First-principles data

[PET-MAD-S 1.6 (machine-learned potential)] BaPbTi2O6 (space group Fm-3m): volume = 12.4 Å³ per atom
[r2SCAN+D4] WZ aluminum arsenide: volume = 22.6 Å³ per atom [experimental value: AlAs (F-43m): volume = 22.67 Å³/atom (diffraction)]
[rev-vdW-DF2] tin(IV) fluoride (space group I4/mmm), biaxially strained by +0.8% in the (001) plane: volume = 13.6 Å³ per atom [experimental value: unstrained SnF4 (I4/mmm): volume = 13.01 Å³/atom (diffraction)]
[PBE] scandium aluminate (space group R3c), [11-20] axis strained uniaxially by +2.4%: volume = 10.1 Å³ per atom [experimental value: unstrained ScAlO3 (Pnma): volume = 9.30 Å³/atom (diffraction)]
[LDA] gallium nitride (space group P63/mmc): volume = 15.3 Å³ per atom [experimental value: GaN (P63mc): volume = 11.52 Å³/atom (diffraction)]
[PBEsol] LaRuSi (lanthanum ruthenium silicide) (space group P4/nmm): volume = 20.8 Å³ per atom [experimental value: volume = 20.92 Å³/atom (diffraction)]
[MACE-MPA-0 (machine-learned potential)] SnHfO4 (tin hafnium oxide) (space group P21/c): volume = 12.7 Å³ per atom
[PBEsol] Pb3HfZr2O9 (lead hafnium zirconium oxide) (space group P3m1), biaxially strained by -1.5% in the (0001) plane: volume = 14.2 Å³ per atom
[SevenNet-0 (machine-learned potential)] GeHfO4 (space group Cmmm): volume = 11.2 Å³ per atom [experimental value: GeHfO4 (I41/a): volume = 10.34 Å³/atom (diffraction)]
[PBEsol] CsCl-type TaW: volume = 16.5 Å³ per atom
[PBEsol] Ca4Te3Se (space group Pm-3m): volume = 29.9 Å³ per atom
[PET-MAD-S 1.6+D3(BJ) (machine-learned potential)] ordered W0.5Mo0.5S2 (space group P-6m2), [1-100] axis strained uniaxially by +1%: volume = 18.0 Å³ per atom
[Stillinger-Weber (force field)] ordered Cd0.5Zn0.5S (space group P3m1): volume = 22.1 Å³ per atom
[SevenNet-0 (machine-learned potential)] ordered Sn0.2Si0.3Ge0.5 (space group Imm2), [010] axis strained uniaxially by +1.5%: volume = 24.7 Å³ per atom
[r2SCAN] ordered Ge0.5Si0.5O2 (space group P321), biaxially strained by -1.6% in the (0001) plane: volume = 16.3 Å³ per atom
[PBEsol] Rb4HCl3 (space group P4/mmm): volume = 33.4 Å³ per atom
[vdW-DF-cx] ordered Ge0.5Sn0.5O (space group P4mm): volume = 16.0 Å³ per atom
[MACE-MPA-0+D3(BJ) (machine-learned potential)] zirconium nitride bromide (space group Pmmn), biaxially strained by -0.8% in the (001) plane: volume = 21.0 Å³ per atom [experimental value: unstrained ZrNBr (Pmmn): volume = 21.37 Å³/atom (diffraction)]
[PBE+D3(BJ)] HgCdTe2 (space group R3m): volume = 34.9 Å³ per atom
[PET-OMat-S (machine-learned potential)] LaAlSi (lanthanum aluminum silicide) (space group I41md): volume = 22.9 Å³ per atom
[RPBE] Al2NP (space group P3m1), biaxially strained by +1.2% in the (0001) plane: volume = 15.9 Å³ per atom
[MACE-MPA-0+D3(BJ) (machine-learned potential)] Al4PAsSb2 (space group Cm), +1% biaxial strain in the (100) plane: volume = 25.0 Å³ per atom
[MACE-MPA-0+D3(BJ) (machine-learned potential)] PbCd2I6 (lead cadmium iodide) (space group R3m): volume = 37.1 Å³ per atom
[PBEsol] Pb2SnTiO6 (lead tin titanium oxide) (space group Pmm2): volume = 13.2 Å³ per atom
[rev-vdW-DF2] PdAs2S6 (space group C2/m): volume = 19.8 Å³ per atom
[PBEsol] ZrTaSiGe (space group Pmm2): volume = 17.1 Å³ per atom
[r2SCAN+D4] SbGaSeTe2 (space group R3m): volume = 28.3 Å³ per atom
[PBEsol+D3(BJ)] magnesium selenide (space group P63mc): volume = 25.9 Å³ per atom
[GFN1-xTB (tight binding)] ordered W0.25Mo0.75SSe (space group P3m1), biaxially strained by +1% in the (0001) plane (remark: doubtful: it relaxed to a cell whose proportions differ from the given one's by over 8%): volume = 18.9 Å³ per atom
[PBEsol] ZrTaNb2N4 (zirconium tantalum niobium nitride) (space group Pmm2), biaxially strained by -3% in the (001) plane: volume = 10.3 Å³ per atom
[MACE-MPA-0 (machine-learned potential)] Cr2AlNbSe6 (space group R3): volume = 21.1 Å³ per atom
[r2SCAN+D3(BJ)] ordered AlP0.5As0.5 (space group R3m), [1-100] axis strained uniaxially by -1.5%: volume = 21.2 Å³ per atom